Calculated properties

Q: What does HSE06@PBE give for ferroelectric LiNbO3 [R3c] (-2% uniaxial strain along [11-20])?
A: The calculated minimum direct band gap is 5.411 eV.
In the lab, unstrained LiNbO3 (R3c) shows a smallest direct gap of 3.8 eV (single crystal, optical absorption).

Task: estimate the r2SCAN result for strontium aluminum tantalate [P4/mmm] (+0.75% equibiaxial strain in (110)).
Answer: out-of-plane strain normal to (110) -0.445 %

Q: What does SevenNet-l3i5 (machine-learned potential) give for lead bromoiodide [P4/nmm]?
A: The average volume per atom is 38.5 Å^3/atom.

Task: estimate the PBEsol result for CoPt2Ni3 [Cm] (+0.8% biaxial strain in the (100) plane).
Answer: unit-cell parameter a 10.96 angstrom, b 2.656 angstrom, c 5.183 angstrom, volumetric mass density 14.11 g cm⁻³, average nearest-neighbour interatomic distance 2.524 angstrom and minimum distance from Pt to its nearest neighbors 2.524 angstrom

Task: estimate the r²SCAN+D3(BJ) result for ZrTiSe4 [P2/m].
Answer: unit-cell parameter a 6.082 angstrom, b 3.671 angstrom, c 6.360 angstrom, volumetric mass density 5.320 g cm⁻³, average nearest-neighbour interatomic distance 2.590 angstrom and ∠(a, c) of the conventional cell 90.05 deg

Task: estimate the LDA result for a sheet of MgSn2O3.
Answer: ionization potential (IP) 5.14 eV

Q: What does PBE give for TaSnSe4 [P2/m]?
A: The calculated band-gap energy is 0.00 eV.

Task: estimate the HSE03 result for a 2D form of SnGeSb<sub>4</sub>Se<sub>8</sub>.
Answer: ionization potential (IP) 5.32 eV

Task: estimate the PBEsol result for HgPb<sub>3</sub>Te<sub>4</sub> [R3m].
Answer: calculated minimum direct band gap 0.620 eV

Q: What does rev-vdW-DF2 give for PbSiSe<sub>3</sub> [R3m]?
A: The formation energy is -0.25 eV atom⁻¹.

Q: What does PBE+D3 give for LiNa<sub>2</sub>S<sub>3</sub> [Amm2]?
A: The effective mass of electrons is 0.35 m_0.

Q: What does GFN1-xTB (tight binding) give for SiGe [Imm2] (+0.8% uniaxial strain along [100]) (remark: doubtful: the gap is so narrow that the bands may be inverted)?
A: The effective mass of electrons is 0.34 m_0.

Task: estimate the r2SCAN result for α-dirhodium trioxide (+0.8% equibiaxial strain in (0001)).
Answer: reciprocal of the direction-averaged inverse hole effective mass 2.301 m_0, E<sub>strain</sub> 1.444 meV per atom and average in-plane stress (tensile positive) 2.725 GPa

Task: estimate the SevenNet-l3i5 (machine-learned potential) result for HfZnO<sub>3</sub> [Cm].
Answer: G<sub>H</sub> 42.34 GPa, modulus of elasticity (Hill average) 109.9 GPa, Poisson's ratio (Hill) 0.298, longitudinal sound speed in the polycrystalline material 4.329 km s⁻¹, polycrystalline transverse sound velocity 2.323 km s⁻¹ and Debye temperature from elastic constants 334.1 K

Q: What does PBE give for CsCl-type rhodium aluminide?
A: The average volume per atom is 13.6 Å^3/atom.

Task: estimate the rev-vdW-DF2 result for Ge2As2Te5 [P-3m1] (+0.75% uniaxial strain along [11-20]).
Answer: average volume per atom 27.7 Å^3/atom

Q: What does PBEsol give for molybdenum triselenide [Pm-3m]?
A: The average volume per atom is 29.1 Å^3/atom.

Q: What does PBEsol give for TlAuTe<sub>2</sub> [I-4m2]?
A: The electronic DOS in a window of about ±0.2 eV centered on the Fermi energy is 0.495 states/eV per atom and the mean carrier speed at the Fermi energy is 6.499 10⁵ m/s.

Task: estimate the LDA result for Li<sub>3</sub>NaH<sub>4</sub> [Pmmm] (-0.75% equibiaxial strain in (100)).
Answer: calculated band-gap energy 3.03 eV

Task: estimate the PBEsol result for ZrTiGe2Si2 [F222].
Answer: formation energy -0.59 eV atom⁻¹

Task: estimate the PBE result for La2LuAlO6 [P-6m2].
Answer: effective mass of electrons 0.43 m_0

Q: What does MACE-MPA-0 (machine-learned potential) give for IrNi3Ge2Si2 [Pm]?
A: The lowest optical phonon frequency at Γ (imaginary shown as negative) is 93.25 cm^-1.

Q: What does LDA (VWN) give for Si<sub>5</sub>Ge<sub>3</sub> [P-43m]?
A: The calculated band-gap energy is 0.40 eV.

Task: estimate the PBE result for Cs2AuBiI6 [P4/mmm] (on the lattice of Cs2AuInI6) (remark: doubtful).
Answer: electronic DOS in a window of about ±0.2 eV centered on the Fermi energy 0.164 states/eV per atom

Task: estimate the PBE result for Ta<sub>2</sub>ZrN<sub>3</sub> [C2/m] (-0.75% uniaxial strain parallel to [001]).
Answer: average volume per atom 11.2 Å^3/atom

Q: What does rSCAN give for Ti<sub>2</sub>HfBa<sub>3</sub>O<sub>9</sub> [Amm2] (uniaxial [001] strain of +2%, laterally clamped)?
A: The effective mass of electrons is 1.01 m_0.

Q: What does HSE06@PBE give for TaTlS<sub>3</sub> [Pnma]?
A: The calculated band-gap energy is 1.26 eV.
Experimentally, TaTlS3 (Pnma) has a band gap of 0.78 eV (chain structure of edge-sharing double octahedra, powder, optical measurement).

Task: estimate the PBEsol+D3(BJ)-ATM result for CaMg2Bi2 [P-3m1].
Answer: calculated band-gap energy 0.59 eV

Q: What does PW91 give for ZnCdSi<sub>2</sub>O<sub>6</sub> [R3] (remark: doubtful: it includes the strain energy of another functional's geometry)?
A: The formation energy is -2.03 eV atom⁻¹.

Task: estimate the PET-OMAD-S (machine-learned potential) result for Nb4TaN5 [P-6m2] (-1% uniaxial strain along [0001]).
Answer: E<sub>strain</sub> 1.869 meV per atom and uniaxial stress (tension positive) -5.907 GPa

Task: estimate the MACE-MPA-0 (machine-learned potential) result for HfTiGe2Si2 [C2] (+2.4% biaxial strain in the (001) plane, other dimensions held).
Answer: E<sub>strain</sub> 15.85 meV per atom and average in-plane stress (tensile positive) 6.091 GPa

Q: What does PET-OMat-S (machine-learned potential) give for AgAu<sub>2</sub>Ge [P-6m2] (remark: without LO-TO splitting)?
A: The highest phonon wavenumber at q = 0 (without LO–TO splitting) is 148 cm^-1.